Simulation summary

Task: estimate the r²SCAN result for Ca<sub>2</sub>Zr<sub>7</sub>O<sub>16</sub> (space group R-3).
Answer: calculated minimum direct energy gap 4.56 eV

Task: estimate the HSE result for Hg<sub>2</sub>TiO<sub>4</sub> (space group P4<sub>3</sub>22).
Answer: calculated minimum direct energy gap 1.59 eV, calculated band gap with SOC 1.56 eV, crystallographic density D<sub>x</sub> 8.92 g/cm³ and decomposition energy ΔE<sub>d</sub> (compound minus competing phases) 123 meV per atom

Task: estimate the HSE result for Ba4InTaO8 (space group Cmmm).
Answer: calculated minimum direct energy gap 4.99 eV

Q: What does HSE give for Ba2Mn2As2O (space group P63/mmc)?
A: The calculated minimum direct energy gap is 1.89 eV.

Q: What does HSE give for ZnAlON (space group Pca21)?
A: The calculated minimum direct energy gap is 3.64 eV, the crystallographic density D<sub>x</sub> is 4.60 g/cm³ and the decomposition energy ΔE<sub>d</sub> (compound minus competing phases) is 13 meV per atom.

Q: What does HSE give for Rb<sub>3</sub>BiO<sub>4</sub> (space group R3c)?
A: The calculated minimum direct energy gap is 3.28 eV.

In experiments on Nd2O3 (Ia-3), the optical gap is 4.8 eV (give or take 0.1, at an unstated temperature, by spectroscopic ellipsometry, on an epitaxial film).
Task: estimate the r2SCANh result for C-type neodymium oxide (remark: 4f levels left out).
Answer: calculated minimum direct energy gap 4.98 eV

When ZnGa2S4 (I-4) is measured, the density is 3.8 g/cm³ (defect chalcopyrite, structure assignment uncertain).
Task: estimate the HSE result for defect chalcopyrite zinc thiogallate.
Answer: calculated minimum direct energy gap 3.49 eV, calculated band gap with SOC 3.47 eV, crystallographic density D<sub>x</sub> 3.71 g/cm³ and decomposition energy ΔE<sub>d</sub> (compound minus competing phases) -29 meV per atom